r²SCAN+rVV10 run on TaWSe₃Te [P3m1, No. 156] finished: volume = 22.8 Å³/atom
GW (G0W0@PBE) run on moschelite (mercurous iodide) [I4/mmm, No. 139] finished: calculated smallest direct gap = 2.727 eV
TPSS run on ordered Zr₀.₅Ti₀.₅Si [Pmc2₁, No. 26], uniaxial strain ε = +2% along [001] finished: calculated band gap = 0.00 eV
r²SCAN+rVV10 run on AgCrS2 [R3m], +1% uniaxial strain along [0001] finished: magnetic moment = 0.75 μB/atom
PBEsol run on ordered In₀.₂₅Ga₀.₇₅As [P3m1, No. 156] finished: volume = 24.0 Å³/atom
HSE06@PBE run on HfO2 [P42/nmc], +2.4% uniaxial strain along [001], other dimensions held finished: calculated smallest direct gap = 6.532 eV [lab value: unstrained HfO2 (monoclinic, P21/c): smallest direct gap 5.61 eV (powder, 300 K, diffuse reflectance)]
PBEsol run on niobium nitride [Fm3̄m, No. 225] finished: density of states within about 0.2 eV of the Fermi level = 0.475 states/eV per atom, shear modulus (Hill average) = 149.3 GPa, Young's modulus (Hill average) = 390.0 GPa, elastic constant C11 = 728.6 GPa, elastic constant C12 = 139.5 GPa, elastic constant C44 = 91.19 GPa [lab value: shear modulus 165 GPa (Voigt average of elastic constants measured by neutron scattering), Young's modulus 360 GPa (cubic, 298 K), C11 608 GPa (295 K, neutron scattering), C12 134 GPa (295 K, neutron scattering), C44 117 GPa (295 K, neutron scattering)]
PET-OMat-S (machine-learned potential) run on barium disilicide [P4₁32, No. 213], fixed SrSi₂ cell finished: lowest optical phonon at the zone centre (negative if imaginary) = 62.35 cm⁻¹
PBE+D3(BJ) run on WMoS₃Se [P3m1, No. 156], at 3 GPa (remark: without LO-TO splitting) finished: highest zone-center phonon = 451 cm-1
PBE run on SnGe₅ [C2/m, No. 12], +1% (001) biaxial strain finished: lattice constant a = 14.00 Å, lattice constant b = 4.227 Å, lattice constant c = 11.76 Å, density = 5.091 g/cm³, mean distance to the nearest neighbour = 2.528 Å, shortest distance from Sn to its first shell of neighbours = 2.655 Å
r²SCAN+D3(BJ) run on ordered Hf₀.₇₅Zr₀.₂₅Se₂ [C2/m, No. 12] finished: lattice constant a = 12.38 Å, lattice constant b = 7.511 Å, lattice constant c = 6.500 Å, density = 6.913 g/cm³, mean distance to the nearest neighbour = 2.664 Å, β of the conventional cell = 90.01 °
revTPSS run on SnGe [R-3m], +2% biaxial strain in the (0001) plane finished: density of states within about 0.2 eV of the Fermi level = 0.186 states/eV per atom, mean Fermi velocity = 5.027 10⁵ m/s, energy relative to the unstrained cell = 6.313 meV/atom, mean in-plane stress, positive in tension = 1.667 GPa